{"compound": "TaNbP₂", "space_group": "#25", "system": "biaxially strained by +1.5% in the (010) plane", "method": "PET-OMat-S (machine-learned potential)", "lowest zone-center optical phonon frequency (negative if imaginary) [cm-1]": 78.64}
{"compound": "Sr₂LaYAg₂Se₆", "space_group": "#8", "system": "keeping the Sr₂YLuAg₂Se₆ lattice", "method": "r2SCAN", "remark": "without LO-TO splitting", "maximum zone-center phonon frequency (no LO-TO splitting) [cm-1]": 206}
{"compound": "In₄N₃Sb", "space_group": "#25", "method": "MS-PBEl", "ΔE_f [eV atom⁻¹]": 0.31}
{"compound": "niobia", "space_group": "#59", "method": "HSE06+D3(BJ)", "ΔE_f [eV atom⁻¹]": -2.66, "measured": "Nb2O5 (phase not stated): formation enthalpy -455.2 kcal/mol (298 K, combustion calorimetry)"}
{"compound": "černýite (CCdTS)", "system": "under uniaxial strain of +3.6% in the [100] direction", "method": "BEEF-vdW", "E_strain [meV per atom]": 3.358, "uniaxial normal stress (compression negative) [GPa]": 1.427}
{"compound": "magnesium sulphate", "space_group": "#63", "method": "PBEsol", "average volume per atom [Å³ per atom]": 11.9, "measured": "volume 10.96 Å³/atom (4 K, diffraction)"}
{"compound": "Li₂GeSe₃", "space_group": "#9", "method": "SCAN+rVV10", "orientationally averaged effective hole mass (harmonic average) [m0]": 0.593}
{"compound": "In₃Ga₄P₆As", "space_group": "#160", "system": "biaxially strained by -3% in the (0001) plane", "method": "PBEsol", "calculated smallest direct gap [eV]": 0.708}
{"compound": "Mn₃CoNi₂", "space_group": "#47", "method": "PET-OMat-S (machine-learned potential)", "remark": "not the ground state", "polycrystalline shear modulus in the Voigt-Reuss-Hill approximation [GPa]": 75.89, "Young's modulus E in the Hill approximation [GPa]": 152.3, "ν (Hill average)": 0.004, "aggregate compressional wave velocity V_P [km s⁻¹]": 4.176, "transverse acoustic velocity v_T in polycrystalline form [km s⁻¹]": 2.948, "elastic-constant Debye temperature T_D [K]": 430.5}
{"compound": "Ti₂GeSi₃", "space_group": "#5", "method": "MACE-MPA-0 (machine-learned potential)", "ΔE_f [eV atom⁻¹]": -0.50}
{"compound": "CuCo2Al3", "space_group": "P4/mmm", "system": "on the lattice of AgCo2Al3", "method": "r2SCAN", "remark": "without LO-TO splitting", "maximum zone-center phonon frequency (no LO-TO splitting) [cm-1]": 339}
{"compound": "AlBN₂", "space_group": "#6", "system": "biaxially strained by +2.4% in the (100) plane", "method": "r2SCAN+rVV10", "maximum first-shell bond length around boron [angstrom]": 1.366, "strain along the (100) plane normal [%]": -1.179}
{"compound": "HgCuSe₂", "space_group": "#156", "method": "PBEsol", "average volume per atom [Å³ per atom]": 23.7}
{"compound": "AgCu2Ga", "space_group": "P-6m2", "system": "on the lattice of AgCu2Al", "method": "optB88-vdW", "mean density of states in a window of roughly ±0.2 eV centred on E_F [states/eV per atom]": 0.214, "mean magnitude of the group velocity on the Fermi surface [10⁵ m/s]": 10.13}
{"compound": "Au2N2C2SO", "space_group": "Pm", "system": "+1% biaxial strain in the (001) plane", "method": "rVV10", "average volume per atom [Å³ per atom]": 18.3}
{"compound": "Mo₂IrZn", "space_group": "#123", "method": "PBEsol", "bulk modulus B [GPa]": 259}
{"compound": "AuLi3", "space_group": "Pm-3m", "method": "HSE06", "remark": "doubtful", "mean magnitude of the group velocity on the Fermi surface [10⁵ m/s]": 7.851}
{"compound": "Nb₃HfCN₃", "space_group": "#99", "method": "PBEsol", "remark": "without LO-TO splitting", "maximum zone-center phonon frequency (no LO-TO splitting) [cm-1]": 627}
{"compound": "Li₃Ga", "space_group": "#225", "method": "PBEsol", "remark": "without LO-TO splitting", "maximum zone-center phonon frequency (no LO-TO splitting) [cm-1]": 389}
{"compound": "VPdGa", "space_group": "#189", "method": "BEEF-vdW", "remark": "doubtful", "average volume per atom [Å³ per atom]": 14.8}
{"compound": "Ta3WCo2", "space_group": "Fmm2", "system": "+1.5% biaxial strain in the (001) plane", "method": "MACE-MPA-0 (machine-learned potential)", "average volume per atom [Å³ per atom]": 15.4}
{"compound": "Cu2Co2PtNi", "space_group": "P4/mmm", "method": "PBEsol", "C13 [GPa]": 177.6, "C33 [GPa]": 238.0, "C44 [GPa]": 143.8, "largest single-site spin moment (m_max) [Bohr magnetons]": 1.724, "ν (Hill average)": 0.304, "aggregate compressional wave velocity V_P [km s⁻¹]": 5.339}
{"compound": "AgCu2Al", "space_group": "P-6m2", "method": "PET-OMAD-S (machine-learned potential)", "polycrystalline shear modulus in the Voigt-Reuss-Hill approximation [GPa]": 50.76, "Young's modulus E in the Hill approximation [GPa]": 133.8, "C11 [GPa]": 183.2, "C12 [GPa]": 94.71, "C13 [GPa]": 81.35, "C33 [GPa]": 219.9}
{"compound": "KLiTe", "space_group": "#187", "system": "keeping the KLiSe lattice", "method": "HSE06", "calculated E_g [eV]": 2.98}
{"compound": "SnSiO₄", "space_group": "#13", "method": "PET-OMat-S (machine-learned potential)", "remark": "without LO-TO splitting", "maximum zone-center phonon frequency (no LO-TO splitting) [cm-1]": 801}
{"compound": "dicobalt silicide", "space_group": "#225", "system": "under biaxial strain of +2% in the (001) plane, other dimensions fixed", "method": "r2SCAN", "magnetic moment [μ_B/atom]": 0.40}
{"compound": "Ta₄Rh₃Au", "space_group": "#139", "method": "rev-vdW-DF2", "remark": "doubtful: it includes the strain energy of another functional's geometry", "ΔE_f [eV atom⁻¹]": -0.39}
{"compound": "wurtzite InP", "space_group": "P63mc", "system": "-2.4% uniaxial strain along [11-20], other dimensions held", "method": "GFN1-xTB (tight binding)", "E_strain [meV per atom]": 5.221, "uniaxial normal stress (compression negative) [GPa]": -2.626}
{"compound": "GaNbO4", "space_group": "I-4m2", "method": "TASK", "remark": "doubtful", "electron effective mass m* [m0]": 0.60}
{"compound": "MgScTa", "space_group": "P3m1", "method": "PBEsol", "calculated E_g [eV]": 0.00}
{"compound": "NiAgCu₃", "space_group": "#44", "system": "biaxially strained by +1.5% in the (001) plane", "method": "r2SCAN", "unit-cell edge length a [angstrom]": 2.744, "b-axis length [angstrom]": 3.350, "c-axis lattice parameter [angstrom]": 13.62, "ρ [g/cc]": 9.473, "average nearest-neighbour interatomic distance [angstrom]": 2.510, "minimum first-shell coordination distance d_min of Ag [angstrom]": 2.662}
{"compound": "Ir10CoNi", "space_group": "I4/mmm", "method": "PBEsol", "mixing enthalpy with respect to P4/mmm Ir₅Ni and P4/mmm Ir₅Co [meV per atom]": 5.713, "ν (Hill average)": 0.246, "aggregate compressional wave velocity V_P [km s⁻¹]": 5.527, "transverse acoustic velocity v_T in polycrystalline form [km s⁻¹]": 3.208, "elastic-constant Debye temperature T_D [K]": 445.2}